Crystal  Space group  Method  Static dielectric constant κ  experiment
chalcopyrite ZnSiP2  I-42d, #122  PBE+D3  12.1  static permittivity 11.52 (average over crystal directions)
cubic BaF2  -  B3LYP  8.2  static permittivity 7.01 (fluorite, 80 K)